Task: estimate the r²SCAN+rVV10 result for Cd2SeS [P3m1].
Answer: bulk over shear modulus 3.90, longitudinal sound speed 3.86 km/s, transverse sound speed 1.69 km/s, mean sound speed 1.90 km/s, Debye temperature 190 K and minimum lattice thermal conductivity 0.45 W/(m K)

Q: What does r²SCAN give for Y6CoCu5 [Immm]?
A: The states at the Fermi level per eV per atom of its element (Y 4d) is 0.71, the states at the Fermi level per eV per atom of its element (Co 3d) is 0.40 and the states at the Fermi level per eV per atom of its element (Cu 3d) is 0.11.

Q: What does r²SCAN give for Cd3BeS4 [I-42m]?
A: The electrons per atom (filled shells, Cd 4d) is 10, the band centre from the valence band top (filled shells, Cd 4d) is -7.57 eV, the electrons per atom (filled shells, S 3p) is 5.0 and the band centre from the valence band top (filled shells, S 3p) is -2.11 eV.

Task: estimate the r²SCAN result for Ni2Cu3In [P6/mmm].
Answer: shear modulus 58.6 GPa, Young's modulus 155 GPa, Poisson ratio 0.33, density 8.87 g/cm³, hydrostatic bulk modulus 149 GPa and universal anisotropy index 0.28

Task: estimate the r²SCAN result for CeRuSi2 [P21/m].
Answer: energy of formation -0.88 eV per atom

Task: estimate the r²SCAN result for LaAgAl3 [I4mm].
Answer: volume 21.1 Å³ per atom

Q: What does r²SCAN give for Sc3HfZr [C2/m]?
A: The plasma frequency is 2.53 eV, the rms Fermi velocity is 2.09 ×10⁵ m/s, the resistivity times mean free path is 17.3 ×10⁻¹⁶ Ω m², the lowest plasma frequency is 2.11 eV, the highest plasma frequency is 3.11 eV and the resistivity times mean free path along best axis is 11.5 ×10⁻¹⁶ Ω m².

Q: What does r²SCAN+rVV10 give for CO2 [P42/mnm]?
A: The energy of formation is -1.38 eV per atom.

Q: What does r²SCAN+rVV10 give for K3Pu2ZrSe6 [C2/m]?
A: The field gradient Vzz (Zr) is 1.09 ×10²¹ V/m², the field gradient's asymmetry (Zr) is 0.45, the quadrupole coupling size (Zr) is 4.62 MHz and the highest NQR line (Zr) is 1.34 MHz.

Task: estimate the r²SCAN+U result for Rb2NaVF6 [R-3m].
Answer: elastic constant (C11) 84.8 GPa, elastic constant (C12) 29.1 GPa, elastic constant (C13) 29.9 GPa, elastic constant (C33) 84.4 GPa, elastic constant (C44) 26.7 GPa and elastic constant (C14) -1.1 GPa

Task: estimate the r²SCAN+rVV10 result for C9H6Br3N [P-1].
Answer: field gradient Vzz (N) -7.20 ×10²¹ V/m², field gradient's asymmetry (N) 0.09, quadrupole coupling size (N) 3.56 MHz and highest NQR line (N) 2.75 MHz

Q: What does r²SCAN give for YbPdAl2 [Cmcm]?
A: The states at the Fermi level is 0.82 per eV per atom.

Task: estimate the r²SCAN result for AuSc2NpO8 [C2/m].
Answer: volume 12.9 Å³ per atom

Task: estimate the r²SCAN result for ScPd4Ag [C2/m].
Answer: unscreened plasma energy of free electrons 4.44 eV, least unscreened plasma energy over polarisations 3.49 eV, lowest plasmon 8.70 eV, sunlight absorbed by an opaque piece 42 %, daylight through a 10 nm film 18 % and width of hyperbolic range 0.00 eV

Task: estimate the r²SCAN result for Mg4ZnIn5 [P-1].
Answer: width of hyperbolic range 0.00 eV and mean interband ε2 from 800 to 2500 nm 66

Task: estimate the HSE06 result for Cs3LiNp3S8 [R-3m].
Answer: calculated band gap 2.33 eV

Q: What does r²SCAN give for α-rhombohedral boron?
A: The gap slope with pressure is -13.6 meV/GPa, the calculated gap slope with log volume is 2.92 eV, the calculated least direct gap slope with log volume is 5.81 eV and the hydrostatic bulk modulus is 214 GPa.
Measurements on B (β-rhombohedral (R-105), R-3m) find a bulk modulus of 185 GPa (neutron diffraction).

Task: estimate the r²SCAN result for EuZn2As2 [P-3m1].
Answer: bulk over shear modulus 1.67, longitudinal sound speed 4.13 km/s, transverse sound speed 2.39 km/s, mean sound speed 2.65 km/s, Debye temperature 283 K and minimum lattice thermal conductivity 0.64 W/(m K)

Task: estimate the r²SCAN result for Hf3TiZn4 [P4/mmm].
Answer: net moment 0.00 μB per atom

Task: estimate the r²SCAN result for La2Pt6Ge [C2/m].
Answer: colour CIELAB (L*) 78, colour CIELAB (a*) 2, colour CIELAB (b*) 5 and colour CIELAB (C*) 5

Task: estimate the r²SCAN result for Zr6RuZn [I4/mmm].
Answer: bulk modulus 113 GPa

Q: What does r²SCAN give for Hf2ZrTaCo8 [R3m]?
A: The bulk modulus is 191 GPa.

Task: estimate the r²SCAN result for HfP2 [Pnma].
Answer: plasma frequency 2.09 eV, rms Fermi velocity 4.88 ×10⁵ m/s, resistivity times mean free path 60.0 ×10⁻¹⁶ Ω m², lowest plasma frequency 1.47 eV, highest plasma frequency 2.48 eV and resistivity times mean free path along best axis 40.8 ×10⁻¹⁶ Ω m²

Q: What does r²SCAN give for V3C2 [Cmcm]?
A: The mean Bader basin volume (V) is 8.9 Å³ and the mean Bader basin volume (C) is 10.8 Å³.

Task: estimate the r²SCAN result for Ba2LaRh4Sb3 [P-4m2].
Answer: plasma frequency 2.55 eV, rms Fermi velocity 3.41 ×10⁵ m/s, resistivity times mean free path 28.8 ×10⁻¹⁶ Ω m², lowest plasma frequency 1.64 eV, highest plasma frequency 2.90 eV and resistivity times mean free path along best axis 22.4 ×10⁻¹⁶ Ω m²

Q: What does r²SCAN give for Zr4RhPt [I422]?
A: The shear modulus is 22.4 GPa, the Young's modulus is 63.7 GPa, the Poisson ratio is 0.42, the density is 9.15 g/cm³, the hydrostatic bulk modulus is 139 GPa and the universal anisotropy index is 1.8.

Q: What does r²SCAN give for EuCm3V4O16 [C222]?
A: The energy of formation is -3.12 eV per atom.

Q: What does r²SCAN give for Pr5Si3N9 [Cmce]?
A: The volume is 14.1 Å³ per atom.
In the lab, it shows a volume of 13.71 Å³/atom (293 K, diffraction).

Task: estimate the r²SCAN result for La2YSbO7 [Imma].
Answer: hole mass (along a) 0.74 m_e, hole mass (along b) 2.2 m_e and hole mass (along c) 3.8 m_e

Task: estimate the r²SCAN+U result for AgCr2O6 [P-1].
Answer: site moments (Ag) -0.04 μB

Q: What does r²SCAN give for ScMgNi2 [Fm-3m]?
A: The states at the Fermi level per eV per atom of its element (Sc 3d) is 0.80 and the states at the Fermi level per eV per atom of its element (Ni 3d) is 0.53.

Task: estimate the r²SCAN result for Fe2Rh4InGa [P4/mmm].
Answer: net moment 1.12 μB per atom